Calculated properties

Calculations on Mo3 Sc1 (space group Fm-3m) with r2SCAN yield a volume per atom of 16.4 Å³/atom. With r²SCAN+rVV10, we obtain for Co1 Ga4 Mg1 (space group Pmma) a volume per atom of 15.6 Å³/atom. Calculations on B1 C1 Ti2 (space group Pmma) with r2SCAN yield a volume per atom of 10.6 Å³/atom. With r2SCAN, we obtain for Al1 Be1 Cu1 Mg1 S4 (space group Pc) a volume per atom of 18.3 Å³/atom. Calculations on As1 Bi1 Se3 (space group R-3) with vdW-DF-cx yield a volume per atom of 27.7 Å³/atom. Calculations on Cs1 Ge2 Ni2 (space group I4/mmm) with r2SCAN yield a volume per atom of 23.0 Å³/atom. With r2SCAN, we obtain for Li2WO4 (space group Fd-3m) a volume per atom of 10.8 Å³/atom. As measured, Li2WO4 (C2/c) has a volume of 10.36 Å³/atom (diffraction). Calculations on Ce1 Li6 Na2 O6 (space group R-3) with r2SCAN yield a volume per atom of 10.2 Å³/atom. With r2SCAN, we obtain for SiO2 (space group I-43m) a volume per atom of 18.8 Å³/atom. When SiO2 (P3221) is measured, the volume is 12.56 Å³/atom (diffraction). With r²SCANh, we obtain for wolframite InTaO₄ a volume per atom of 12.0 Å³/atom. Experimentally, it has a volume of 11.98 Å³/atom (diffraction). Calculations on Al1 F1 S1 (space group P4₂/mmc) with PBEsol yield a volume per atom of 14.1 Å³/atom. Calculations on Br2 Cs4 Pd1 Te2 (space group Cmmm) with r²SCAN+rVV10 yield a volume per atom of 38.4 Å³/atom. Calculations on As2 Ge1 O7 (space group R-3c) with r²SCAN+rVV10 yield a volume per atom of 13.4 Å³/atom. Calculations on Al2 Be1 N4 Sn1 (space group Pc) with r2SCAN yield a volume per atom of 10.7 Å³/atom. With r2SCAN, we obtain for Mo1 Sn1 W2 (space group P4/nmm) a volume per atom of 17.4 Å³/atom. With HSE06, we obtain for N4 Si2 W1 (space group P6₃/mmc) a volume per atom of 10.9 Å³/atom. With HSE06, we obtain for Ag2 S3 Si1 (space group P2₁/c) a volume per atom of 22.1 Å³/atom. Calculations on Al1 Mg2 Rh4 V1 (space group Fd-3m) with PBEsol yield a volume per atom of 13.7 Å³/atom. With r2SCAN, we obtain for Ba4 Na1 O4 (space group I4/m) a volume per atom of 23.7 Å³/atom. With r2SCAN, we obtain for N2 Sb1 Zr2 (space group P-3m1) a volume per atom of 16.9 Å³/atom. Calculations on Al2 Ru2 Sc1 (space group I4/mmm) with r2SCAN yield a volume per atom of 14.9 Å³/atom. With r2SCAN, we obtain for Mg5 Ni2 Sb2 Te4 Zn1 (space group R3m) a volume per atom of 22.8 Å³/atom. Calculations on Ge1 O6 Ti2 (space group Ibam) with HSEsol yield a volume per atom of 19.3 Å³/atom. With r2SCAN, we obtain for Ag1 C2 Zr4 (space group P6₃/mmc) a volume per atom of 17.4 Å³/atom.